Calculations on trigonal PbZnSSe (P3m1) with WC yield a calculated band gap of 1.26 eV.
Calculations on tetragonal Cs2RuBr2Cl4 (I4/mmm) with DFT-LDA yield a DOS near E_F (about ±0.4 eV) of 0.496 states/eV per atom, a spin polarization near the Fermi level of -78.14 % and a maximum local spin moment of 1.398 μ_B.
With DFT (PBEsol), we obtain for monoclinic CdHgSe2 (Cm) ((001) in-plane biaxial strain of +1.5%) a volume of 28.8 A^3/atom.
With DFT (PBEsol), we obtain for CaMg7O8 (P3m1) an E_form of -2.66 eV per atom.
Calculations on monoclinic Rh3AgGa2 (P2/m) with hybrid DFT (HSE06) yield a DOS near E_F (about ±0.2 eV) of 0.362 states/eV per atom.
Calculations on trigonal K2GeSnBi2 (P3m1) with DFT (r2SCAN) yield an E_form of -0.29 eV per atom.
Calculations on trigonal Ga2AlAs3 (P-3m1) with PET-MAD-S 1.6 (machine-learned potential) yield a stiffness matrix element C44 of 45.32 GPa, a Poisson's ratio (Voigt–Reuss–Hill average) of 0.317, a longitudinal sound velocity v_l (polycrystalline) of 4.758 km/s, a polycrystalline transverse sound velocity of 2.463 km/s and a Debye characteristic temperature from elastic data of 309.0 K.
With rev-vdW-DF2, we obtain for tetragonal LaRh2Si2N (I4/mmm) ((100) in-plane biaxial strain of +1.5%) a calculated band gap of 0.00 eV.
With DFT (r2SCAN), we obtain for tetragonal Hf4PdGa (I422) a DOS near E_F (about ±0.2 eV) of 0.922 states/eV per atom, an unscreened plasma energy averaged over polarisation directions of 3.013 eV, an in-plane Drude plasma frequency of 2.170 eV, a c-axis unscreened plasma energy of 4.222 eV, a bulk resistivity × MFP, directional mean of 17.87 10⁻¹⁶ Ω m² and a ρ_0λ within the basal plane of 27.26 10⁻¹⁶ Ω m².
Calculations on cubic Ba2MnTeO6 (Fm-3m) ((001) in-plane biaxial strain of -0.75%) with DFT (r2SCAN) (remark: not the ground state) yield a maximum local spin moment of 4.333 μ_B, a strain energy E_s of 0.989 meV atom⁻¹ and a mean biaxial stress (tension positive) of -1.548 GPa. As measured, unstrained Ba2MnTeO6 (Fm-3m) has an ordered moment of 4.34 μB (for Mn, 2.1 K, neutron powder diffraction).
Calculations on tetragonal AgCu8 (I4/mmm) (+2.4% equibiaxial strain in (001), other strain components zero) with DFT (r2SCAN) yield a min. optical phonon freq. at Γ (imag. as negative) of 57.76 cm⁻¹.
Calculations on AuRhS2 (R-3m) with SevenNet-l3i5 (machine-learned potential) yield a min. optical phonon freq. at Γ (imag. as negative) of 66.16 cm⁻¹.
Calculations on cubic CrFe4Cu (F-43m) with DFT (r2SCAN) yield a volume of 13.1 A^3/atom.
Calculations on tetragonal BaZn2AgGe (I4mm) (with the lattice vectors of BaMg2AgGe) with DFT (PBEsol) yield a ρ_0λ along c of 19.48 10⁻¹⁶ Ω m².
Calculations on SrY3Zn2 (P4/mmm) with DFT (PBEsol) yield an electron-phonon resistivity at 300 K of 99.8 uOhm cm.
Calculations on Rb2CaThTe4 (P2/m) with DFT (PBEsol) yield an electron effective mass of 0.63 mₑ.